DFT results

PbSSeSn in P3m1, no. 156 (SL with (m, n) = (1, 1)) was studied in PBE, where its theoretical energy gap equals 0.17 eV. fcc Rh was studied in PW91, where its volume per atom equals 14.1 Å³/atom. As measured, it has a volume of 13.75 Å³/atom (diffraction). Ge4NiPd2Pt in Pm, no. 6 (SL with (m, n) = (1, 1)) was studied in PBE, where its theoretical energy gap equals 0.00 eV. C2CdO6Zn in R-3, no. 148 (SL with (m, n) = (1, 1)) was studied in PBE+D3(BJ) (remark: doubtful: it includes the strain energy of another functional's geometry), where its formation energy equals -1.39 eV/atom. Within r2SCAN, a sheet of ZrSeTe (two layers, parallel, Te over a hollow) (remark: doubtful: the smearing may have much effect on the result) is found to have a valence band maximum below the vacuum level of 5.58 eV. WMoS4 in P-6m2 was studied in r²SCAN+rVV10, where its theoretical energy gap equals 0.99 eV. Measurements on WMoS4 (alloy, P63/mmc) find a band gap of 1.4 eV (photoluminescence at ambient conditions). Within MACE-MPA-0 (machine-learned potential), CdHg2S3Se3Zn3 in Cm, no. 8 (SL with (m, n) = (1, 1)) is found to have a VRH shear modulus G of 18.28 GPa, a Young's modulus (Voigt–Reuss–Hill average) of 48.76 GPa, a max. Γ phonon freq. (computed cell) of 250.9 1/cm, a Poisson's ratio νH in the Hill approximation of 0.334, a polycrystalline P-wave velocity of 3.565 km/s and a transverse elastic wave velocity in the polycrystal of 1.781 km/s. HfNbSi8TiV in Cm, no. 8 (SL with (m, n) = (1, 1)) was studied in SevenNet-l3i5 (machine-learned potential), where its volume per atom equals 14.8 Å³/atom. A sheet of WSSe (two layers, parallel, Se over S) was studied in vdW-DF, where its theoretical lowest direct bandgap equals 0.891 eV. Within HSE06@PBE, a 2D slab of GaSe (2L, θ = 180°, Se atop Ga) is found to have an EA of 3.66 eV. A 2D slab of BN (bilayer, 0° twist, N atop N) was studied in rev-vdW-DF2, where its unit-cell edge length a equals 2.509 angstrom, its average nearest-neighbour interatomic distance equals 1.449 angstrom, its thickness d from the bottommost to the topmost atom equals 3.560 angstrom and its distance between the centres of the two layers equals 3.559 angstrom. InGaAlAs3 in Pm (1 + 1 superlattice) was studied in revPBE, where its directional harmonic mean hole mass ⟨1/mh*⟩⁻¹ equals 0.099 m0. AlBSb2 in P-4m2, no. 115 was studied in r2SCAN, where its volume per atom equals 23.7 Å³/atom. A 2D slab of In2SSe (2L, θ = 180°, Se atop In) was studied in r²SCAN+rVV10, where its theoretical lowest direct bandgap equals 1.671 eV. AlInPSb in P3m1, no. 156 was studied in r2SCAN, where its effective mass of electrons equals 0.09 m0. A 2D slab of CdSc2Se4 (2L, θ = 180°, Se atop Sc) was studied in HSE03 (remark: doubtful), where its valence band maximum below the vacuum level equals 5.52 eV. CoCu3NiPt in P3m1, no. 156 (SL with (m, n) = (1, 1)) was studied in PBEsol, where its magnetic moment per atom equals 0.36 μB/atom. Within LDA, As2LaRh2Y in Imm2, no. 44 (SL with (m, n) = (1, 1)) is found to have an average DOS within approximately ±0.4 eV of the Fermi level of 0.568 states/eV per atom. Within MS2, BaHf2O6Sr in Fm-3m, no. 225 is found to have an effective mass of electrons of 0.47 m0. Within PET-OMAD-S (machine-learned potential), GaInSSe in Pm, no. 6 (SL with (m, n) = (1, 1)) is found to have a bulk modulus K of 30 GPa. Within HSE06@PBE, a 2D slab of AsBrZr (double layer, interlayer rotation 180°, As–As eclipsed across the interface) is found to have a theoretical energy gap of 1.49 eV. Within r2SCAN, Hg2SeTe in P3m1, no. 156 (SL with (m, n) = (3, 3)) is found to have a volume per atom of 32.6 Å³/atom. GePbSiSn in Pm, no. 6 (SL with (m, n) = (1, 1)) was studied in PBEsol, where its average distance from Ge to its 4 nearest neighbors equals 2.605 angstrom and its average distance from Sn to its 4 nearest neighbors equals 2.735 angstrom. Within r2SCAN, Ge2TiV in Immm, no. 71 is found to have an average DOS within approximately ±0.4 eV of the Fermi level of 0.570 states/eV per atom. Al2AsSb in P-4m2, no. 115 (SL with (m, n) = (1, 1)) was studied in PBE+D3(BJ), where its formation energy equals -0.22 eV/atom. Within MACE-MPA-0 (machine-learned potential), Ge2O8SiSn in P1, no. 1 (SL with (m, n) = (1, 1)) is found to have a bulk modulus K of 18 GPa. Within SevenNet-0 (machine-learned potential), a 2D slab of In2Te3 (remark: doubtful: it includes the strain energy of another functional's geometry) is found to have a formation energy of -0.29 eV/atom. SSeSr in Cmme, no. 67 (SL with (m, n) = (2, 2)) was studied in r2SCAN, where its volume per atom equals 29.0 Å³/atom. A 2D slab of S2Ta was studied in LDA (VWN), where its average DOS within approximately ±0.2 eV of the Fermi level equals 0.753 states/eV per atom. AgCuNiSn in Pm, no. 6 (SL with (m, n) = (2, 2)) was studied in MACE-MPA-0 (machine-learned potential), where its formation energy equals 0.04 eV/atom. Within SevenNet-0 (machine-learned potential), O4SnZr in P2_1/c, no. 14 is found to have a formation energy of -2.49 eV/atom. Within PET-MAD-S 1.6 (machine-learned potential), Si4TaTiZr2 in Pm, no. 6 (SL with (m, n) = (1, 1)) is found to have a bulk modulus K of 146 GPa.